CoNi2Si6(100) surface [I4/mmm], film thickness 5.7 Å by LDA → WF 5.20 eV
NbP(100) surface [I4_1md], film thickness 8.4 Å by optB88-vdW → WF 4.94 eV
C40 VSi2(0001) surface, film thickness 4.2 Å by PW91 → WF 4.36 eV [measured: VSi2 (P6222): work function 3.2 eV (298 K)]
C, 2D sheet by PBEsol (remark: doubtful) → WF 4.33 eV
TiNbC2(11-20) surface [R-3m], film thickness 9.3 Å by PBEsol → WF 3.96 eV
bcc Mo(110) surface, film thickness 8.9 Å by PBEsol → WF 4.72 eV [measured: work function 4.95 eV ((110) face)]
Hf3CN2(10-10) surface [P-3m1], film thickness 11.0 Å by PBE → WF 3.80 eV
LiMnAs(100) surface [P4/nmm], film thickness 3.8 Å by r²SCAN (remark: not the ground state) → WF 3.41 eV
ordered PdSn0.5Ge0.5(100) surface [Pmn2_1], film thickness 7.1 Å by PBEsol → WF 4.44 eV
FeCoB2 [Pmn21], (100) surface, 4.5 Å film by PBE → WF 5.05 eV
L12 MnPt3(111) surface [Pm-3m], film thickness 11.3 Å by PBE → WF 5.17 eV
Janus PtSSe [P3m1], 2D sheet, 4-layer by PBE+D3(BJ) (remark: doubtful) → WF 5.61 eV
TiSnSe4 [P2/m], 2D sheet, 1 monolayer by PBE → WF 5.64 eV
InBNSb [R3m], (11-20) surface, 9.0 Å film by PBE → WF 4.35 eV
Hf3S4Se2, Br substituting for S (site 1 of 2) in a sheet, 12.5% Br by PBE (remark: doubtful) → WF 4.74 eV
CaEu(11-20) surface [P-6m2], film thickness 11.7 Å by PBE → WF 2.64 eV
NiAs-type IrSn(10-10) surface, film thickness 6.9 Å by PBE → WF 4.37 eV
WP(110) surface [I4_1md], film thickness 6.8 Å by PBEsol → WF 4.49 eV
LiAgCo2O4(010) surface [C2/m], film thickness 4.3 Å by PBEsol → WF 4.43 eV
PtPdSi2(010) surface [Pmc2_1], film thickness 17.8 Å by r2SCAN+SOC → WF 4.80 eV
FeSi-type OsSi [P213], (001) surface, 9.6 Å film by LAK → WF 4.84 eV
CoPt, (110) slab, ≈11 Å thick, Pt → Al substitution at the outermost Pt sites by PBEsol → WF 4.63 eV
VSiC2(11-20) surface [P3m1], film thickness 4.7 Å by LDA → WF 4.86 eV
Al3Ni2, (0001) slab, ≈10 Å thick, Al → Pt substitution at the outermost Al sites by PBE → WF 4.50 eV
Nb5CN4(110) surface [I4/m], film thickness 4.9 Å by r²SCAN → WF 3.36 eV
In2Te3 [R-3m], 2D sheet, 2-layer by r2SCAN+rVV10 → WF 5.38 eV
TiTa(010) surface [Cmmm], film thickness 13.9 Å by vdW-DF-cx → WF 4.68 eV
FeB-type HfSi(100) surface [Pnma], film thickness 6.9 Å by RPBE → WF 2.29 eV
IrSn4 [Ccce], (110) surface, 11.3 Å film by WC → WF 4.18 eV
face-centered cubic Rh(001) surface, film thickness 23.0 Å by WC → WF 5.20 eV [measured: Rh (fcc, Fm-3m): work function 4.8 eV (photoelectric)]
SnGeS2Te2, 2D sheet by HSE06 (remark: doubtful: this k-mesh is coarse for a metal) → WF 5.17 eV
rock-salt InSe(110) surface, film thickness 4.2 Å by PBE → WF 4.95 eV [measured: InSe (R3m): work function 4.5 eV ((001) face, XPS secondary-electron cutoff)]